With r2SCAN+rVV10, we obtain for MgAgSn (F-43m, #216) a net spin moment of 0.00 μB/atom.

With PBEsol, we obtain for ZrNbGe (I4/mmm, #139) a ρ of 7.84 g/cm3 and an electronic density of states at the Fermi level N(EF) of 0.48 per eV per atom.

With G0W0@r2SCAN, before the exciton, we obtain for SnTe2S8O18F6 (P-1, #2) a one-shot GW bandgap before subtracting the exciton binding energy of 3.90 eV.

With PBE0, we obtain for Zr3GeO8 (I-42m, #121) an electronic band gap at the PBE0 level of 6.49 eV.

Calculations on Ca4CrRhV2O12 (P-1, #2) with HSE06, on the structure from r2SCAN+U yield an optical dielectric constant of 6.83.

With r2SCAN+rVV10, for the best-conducting or the mean polarisation, we obtain for LiY2MgSn2Bi2 (P-4m2, #115) (remark: above a zero of ε1 at 1.20 eV that is too damped to count) an energy of the first plasmon for the polarisation of highest conductivity or averaged over polarisations of 13.75 eV.

Calculations on TbReCo (Cmcm, #63) with r2SCAN, at 300 K with vibrations yield a V(300 K) from r2SCAN with phonon contributions of 17.33 A^3/atom.

Calculations on Mg4VO5 (R-3m) (temperature: 300) with r2SCAN+U yield a four-phonon contribution to the total scattering rate of heat-carrying phonons at 300 K (BTE, r2SCAN+U) of 9.0 %, a mean free path at which the normalized cumulative κph reaches 0.5 at 300 K in r²SCAN+U BTE calculations of 24.7 nm and a gain in phonon thermal conductivity at 300 K with a single isotope per element (r2SCAN with a Hubbard U) of 9.2 %.

Calculations on Ba2ZnWO6 (Fm-3m, #225) (temperature: 300) with Boltzmann equation in PET-MAD, on a structure that the potential relaxed and DFT didn't yield a κC/(κP + κC) at 300 K (phonon BTE, ML potential) of 6.51 %, a 4ph share of the total scattering rate of heat-carrying phonons at 300 K (phonon BTE with an ML potential) of 12.0 %, a phonon mean free path at 50% cumulative lattice thermal conductivity at 300 K (BTE, machine-learning potential) of 10.3 nm, a κL along a at 300 K (MLIP, BTE) of 4.83 W/(m·K), a lattice thermal conductivity κb at 300 K from BTE calculations with an ML potential of 4.83 W/(m·K) and a lattice thermal conductivity along the c axis at 300 K (BTE, MLIP) of 4.83 W/(m·K).

With r2SCAN+U, we obtain for La2CoMnO6 (P21/c, #14) an electron density-of-states effective mass of 1.28 m_e, a hole DOS mass of 1.59 m_e, a minimum interband spacing to the next-higher band over near-edge electron states of 0.00 eV, an electron effective mass in the lightest direction of 1.16 m_e, a maximum directional electron effective mass of 1.81 m_e and an energy separation between the CBM and the opposite-spin conduction band edge of 0.86 eV.

Calculations on B1 MgO with HSE06 yield a theoretical band gap of 6.56 eV. Experimentally, MgO (Fm-3m) has a band gap of 8.0 eV (NaCl type).

With r2SCAN+rVV10, we obtain for CsCuAl2Te4 (Ama2, #40) a rigidity modulus of 8 GPa and a modulus of elasticity in tension of 21 GPa.

With r²SCAN, we obtain for SrIr2O6(001) surface (C2/m, #12) a specific surface energy of 0.84 J/m^2.

With phonons alone in r2SCAN, at 300 K, we obtain for LiNi2Al (I4/mmm, #139) an electron MFP at 300 K from r²SCAN of 29.0 nm.

With r2SCAN+rVV10, we obtain for CsTl3Sn4S6(110) surface (P-1, #2) a specific surface energy of 0.27 J/m^2.

With r2SCAN+rVV10, we obtain for MgHg2ZnSe4 (I-42m, #121) a net spin moment of 0.00 μB/atom.

Calculations on HfZr(11-23) surface (P-6m2, #187) with r²SCAN yield a specific surface energy of 2.07 J/m^2.

Calculations on the (010) surface of Na4Pd2TeSe2S (Cm) with r2SCAN+rVV10 yield a specific surface energy of 0.88 J/m^2.

Calculations on BaZn2Ga2P4 (P4/m, #83) (temperature: 300) with Boltzmann equation in PET-MAD, on a structure that the potential relaxed and DFT didn't yield a κC/(κP + κC) at 300 K (phonon BTE, ML potential) of 24.28 %, a 4ph share of the total scattering rate of heat-carrying phonons at 300 K (phonon BTE with an ML potential) of 12.8 %, a phonon mean free path at 50% cumulative lattice thermal conductivity at 300 K (BTE, machine-learning potential) of 3.1 nm, a κL along a at 300 K (MLIP, BTE) of 0.58 W/(m·K), a lattice thermal conductivity κb at 300 K from BTE calculations with an ML potential of 0.58 W/(m·K) and a lattice thermal conductivity along the c axis at 300 K (BTE, MLIP) of 1.77 W/(m·K).

Calculations on SrSn2P2 (R-3m, #166) with HSE06 yield a net spin moment of 0.00 μB/atom.

With r²SCAN, we obtain for ZrIBr (Pnnm, #58) an incompressibility of 21 GPa.

Calculations on MgAs2Te2Se2 (R-3m, #166) with vdW-DF-cx yield a ρ of 5.59 g/cm3 and a formation energy with respect to competing phases of 31 meV per atom.

With r2SCANh, we obtain for BaTaNbO6 (R3, #146) an εs of 11.9.

With r²SCAN, we obtain for L10 PdZn (P4/mmm, #123) (spin-orbit: if heavy) a phonon-limited electrical resistivity at 300 K in the lowest-resistivity direction of 2.70 uOhm cm, a resistivity anisotropy ρ_max/ρ_min of 1.85, a r2SCAN Ziman electron-phonon resistivity at 77 K, SOC-corrected where applicable of 0.71 uOhm cm, a r2SCAN phonon-limited temperature coefficient of resistivity α at 300 K with any correction for spin-orbit coupling of 0.352 % per K, a Drude momentum relaxation time of electrons at 300 K in r2SCAN, with any spin-orbit coupling correction included of 22.8 fs and a r2SCAN plasma energy including any spin-orbit correction of 7.43 eV.

With Boltzmann equation in PET-MAD, on a structure that the potential relaxed and DFT didn't, we obtain for Be5PoTe4 (I-4) (temperature: 300) a κC/(κP + κC) at 300 K (phonon BTE, ML potential) of 0.30 %, a 4ph share of the total scattering rate of heat-carrying phonons at 300 K (phonon BTE with an ML potential) of 10.3 %, a phonon mean free path at 50% cumulative lattice thermal conductivity at 300 K (BTE, machine-learning potential) of 252.2 nm, a κL along a at 300 K (MLIP, BTE) of 33.64 W/(m·K), a lattice thermal conductivity κb at 300 K from BTE calculations with an ML potential of 33.64 W/(m·K) and a lattice thermal conductivity along the c axis at 300 K (BTE, MLIP) of 32.57 W/(m·K).

With r2SCAN, with independent particles, we obtain for La6Al14Sn18Ge2Sb19 (P-3m1, #164) an optical constant k of the film at 365 nm of 2.50 and a refractive index n of the film at 365 nm of 3.73.

With r²SCAN, we obtain for BaLa4Ti4O15 (P-3c1, #165) a theoretical band gap of 3.12 eV. Experimentally, it has a band gap of 3.85 eV (powder, diffuse reflectance onset).

Calculations on VRuB4(101) surface (Pmmn, #59) with r²SCAN yield a specific surface energy of 2.68 J/m^2.

With Meep, on r2SCAN+rVV10 with the gap of HSE06, we obtain for Pb2HfSnO6 (R3, #146) a WGP ER (λ = 193 nm) of 39.9 dB and a TM transmittance of the wire-grid polarizer at 193 nm of 26 %.

Calculations on Na2CdF4 (Fd-3m, #227) with r²SCAN yield a rigidity modulus of 6 GPa and a modulus of elasticity in tension of 17 GPa.

Calculations on Pd2Zn (I4/mmm, #139) with LDA yield a rigidity modulus of 68 GPa and a modulus of elasticity in tension of 182 GPa.

Calculations on SnGe2O6 (P-31m) (temperature: 300) with r²SCAN yield a κL,c(300 K) from DFT (r2SCAN) + phonon BTE of 31.65 W/(m·K) and a relative increase in r²SCAN κ_lat at T = 300 K on removing phonon-isotope scattering of 4.1 %.